DFT results

Within PBE, the Ta2Nb3CN4 (110) surface [I4/mmm, tetragonal] (6.6 Å thin film) is found to have a vacuum work function of 2.83 eV. the Y2Pd2Pb (100) surface [P4/mbm, tetragonal] (11.6 Å thin film) was studied in r²SCAN, where its specific surface energy equals 1.22 J m⁻². A neutral gallium vacancy defect in ordered Ga0.5In0.5As0.5Sb0.5 [Pmm2, orthorhombic] (calculated in a cell of 32 atoms) was studied in PBEsol+D3, where its computed energy gap between occupied and unoccupied states equals 0.000 eV. Within r²SCAN, platinum at the palladium position in testibiopalladite (PdSbTe) (substituted fraction x = 1/8) (remark: doubtful: it includes the strain energy of another functional's geometry) is found to have an energy of substitution of -0.22 eV. Within BLYP, a (111) thin film of Au (ca. 12 Å thick, outermost gold exchanged for aluminum) is found to have a DOS within ~0.2 eV of EF of 0.366 states/eV per atom. A neutral zinc vacancy defect in cubic spinel ZnAl2S4 (calculated in a cell of 28 atoms) was studied in optB88-vdW (remark: doubtful: the moment doesn't fit the electron count, so bands are partly filled on this k-mesh), where its total spin magnetic moment of the cell equals 0.564 Bohr magnetons and its highest spin moment of any atom equals 0.086 Bohr magnetons. A sheet of Sn4PbGe3Se8 was studied in LDA, where its computed band gap Eg equals 0.79 eV. Within r²SCAN, ScGa3O6 [R-3] (remark: doubtful) is found to have a harmonic average of the effective mass of holes over crystal directions of 2.250 m₀. the zinc blende Si0.5Ge0.5 (110) surface (9.9 Å layer with hydrogen surface passivation) was studied in LDA, where its computed minimum vertical band gap equals 1.083 eV. the TlGaTe2 (100) surface [I4/mcm, tetragonal] (12.5 Å thin film) was studied in HSE06@PBE, where its computed band gap Eg equals 1.14 eV. When bulk TlGaTe2 (I4/mcm) is measured, the band gap is 1.2 eV (indirect). the TaCr2 (10-10) surface [P6_3/mmc, hexagonal] (8.4 Å thin film) was studied in r²SCAN (remark: doubtful: it includes the strain energy of another functional's geometry), where its specific surface energy equals 3.49 J m⁻². Within PBE+D3(BJ), an isolated sheet of paraguanajuatite (Bi2Se3) (thickness 1 layer) is found to have a computed band gap Eg of 0.94 eV. As measured, Bi2Se3 (tetradymite-type layered, R-3m) has an optical gap of 0.52 eV (few layers, film, 6 layers, optical absorption). Within PBE+D3(BJ), ordered In0.5Ga0.5Se [R3m, rhombohedral] is found to have a stiffness matrix element C13 of 12.62 GPa, a stiffness matrix element C33 of 36.66 GPa, a stiffness matrix element C44 of 11.51 GPa and a ν (Hill average) of 0.249. Within r2SCAN+rVV10, ordered Hf0.5Zr0.5Se2 [C2/m, monoclinic] is found to have a computed minimum vertical band gap of 0.407 eV. The (11-20) surface of NaBiSSe [R3m] (4.1 Å film) was studied in SevenNet-0 (machine-learned potential), where its specific surface energy equals 0.22 J m⁻². Within LDA, the chalcopyrite CuInS2 (110) surface (5.8 Å thin film) (remark: doubtful: it includes the strain energy of another functional's geometry) is found to have a specific surface energy of 0.71 J m⁻².